Simulation summary

| Crystal | Space group | System | expt. | Functional | Remark | Result |
|---|---|---|---|---|---|---|
| NbTi2Sb | #40 | - | - | PET-OMat-S (machine-learned potential) | - | shear modulus (Hill average) 40.27 GPa; Young's modulus (Hill average) 108.8 GPa; Poisson's ratio (Hill average) 0.351; longitudinal speed of sound in a polycrystal 4.964 km/s; transverse speed of sound in a polycrystal 2.377 km/s; elastic Debye temperature 303.2 K |
| Ga2Al4AsBi5 | #156 | +1% biaxial strain in the (11-20) plane | - | DFT-r2SCAN | - | volume 30.9 Å³/atom |
| Ag3RbCl6 | #65 | - | - | DFT-HSE06 | doubtful: it includes the strain energy of another functional's geometry | energy of formation -0.73 eV/atom |
| C3H12GaN | #160 | at 4 GPa | - | r2SCAN+D3(BJ) | - | lowest optical phonon at the zone centre (negative if imaginary) -187.8 cm⁻¹ |
| α-oxygen | - | - | - | HSE06+D3 | doubtful | hole mass (harmonic mean over directions) 5.352 m_e |
| Zn6Mn | #65 | - | - | WC | - | net moment 0.37 μB/atom |
| Co3PdNi4 | Pmm2 | - | - | DFT-r2SCAN | - | density of states within about 0.2 eV of the Fermi level 0.971 states/eV per atom; spin polarisation near the Fermi level -71.25 %; largest spin moment on one atom 2.035 μB |
| HgAg3Ti4Zr4 | #107 | - | - | SevenNet-l3i5 (machine-learned potential) | - | elastic constant C44 38.46 GPa; Poisson's ratio (Hill average) 0.367; longitudinal speed of sound in a polycrystal 4.333 km/s; transverse speed of sound in a polycrystal 1.986 km/s; elastic Debye temperature 246.7 K |
| C4H5BrClN3 | #2 | at 1.5 GPa | C4H5BrClN3 (P-1) at ambient pressure: volume 11.97 Å³/atom (158 K, diffraction) | r2SCAN+D3(BJ) | - | volume 10.8 Å³/atom |
| AuIrMo | #11 | - | - | DFT-r2SCAN | - | energy of formation 0.05 eV/atom |
| Sc4SSe5 | #12 | - | - | N12 | - | density of states within about 0.2 eV of the Fermi level 0.134 states/eV per atom |
| Zn5Hg3S5Se3 | #156 | +0.5% biaxial strain in the (0001) plane | - | MACE-MPA-0 (machine-learned potential) | - | volume 24.0 Å³/atom |
| CdErCsTe3 | #63 | +1.5% uniaxial strain along [001] | - | DFT-r2SCAN | - | net moment 0.50 μB/atom |
| ZnMg4S5 | #160 | - | - | AK13 | - | hole mass (harmonic mean over directions) 0.853 m_e |
| MnNaAsO4 | #82 | - | - | DFT-r2SCAN | - | mean electron mass 0.43 m_e |
| CrSe2 | - | sheet | - | DFT-HSE06 | not the ground state | largest spin moment on one atom 2.947 μB |
| Ba2AlO4 | I4/mmm | - | - | BEEF-vdW | - | elastic constant C33 134.6 GPa; elastic constant C44 37.43 GPa; Poisson's ratio (Hill average) 0.294; longitudinal speed of sound in a polycrystal 4.925 km/s; transverse speed of sound in a polycrystal 2.659 km/s; elastic Debye temperature 357.0 K |
| LiMgPdSn-type CoFeCrGe | - | - | - | r2SCAN+rVV10 | without LO-TO splitting | top optical phonon 277 cm-1 |
| calcium carbide | #139 | +3% biaxial strain in the (001) plane | - | DFT-PBEsol | - | static permittivity 12.0 |
| K2InH5 | P4/mmm | - | - | DSH | - | calculated band gap 3.53 eV |
| C8H9NOTe | #2 | at 1.5 GPa | - | HSE06+D3(BJ) | doubtful | hole mass (harmonic mean over directions) 2.633 m_e |
| SbTeSe3 | #11 | at 6 GPa | - | PET-MAD-S 1.6 (machine-learned potential) | - | volume 24.7 Å³/atom |
| Zr4GeSSe9 | #8 | - | - | HSE06+D3(BJ) | - | calculated smallest direct gap 0.818 eV |
| Cu2RbCsF6 | #97 | at 6 GPa | - | PBE0 | - | volume 14.0 Å³/atom |
| Cu4Hg2SiGeS4Se4 | P1 | -1.6% biaxial strain in the (010) plane | - | DFT-r2SCAN | - | calculated band gap 0.29 eV |
| Ge3SeTe2 | #164 | - | - | HSE06@PBE | - | calculated smallest direct gap 0.576 eV |
| CrAgCuO4 | #82 | - | - | vdW-DF-C09 | doubtful | hole mass (harmonic mean over directions) 1.523 m_e |
| MoW2Se2Te4 | #156 | - | - | rVV10 | - | calculated band gap 0.43 eV |
| ruthenium tetroxide | #121 | - | - | GW (G0W0@HSE06) | - | calculated smallest direct gap 6.155 eV |
| Co2Si3Ge | #224 | - | - | PBEsol+DMFT | - | largest lasting moment of a d shell in the paramagnet 0.010 μB; largest instantaneous moment of a d shell 1.276 μB; mass enhancement of the quasiparticles 1.110 |
| AgGe | #191 | - | - | SCAN | - | energy of formation 0.37 eV/atom |
| BeNa2GeSb2 | #156 | - | - | PET-OMAD-S (machine-learned potential) | - | volume 25.2 Å³/atom |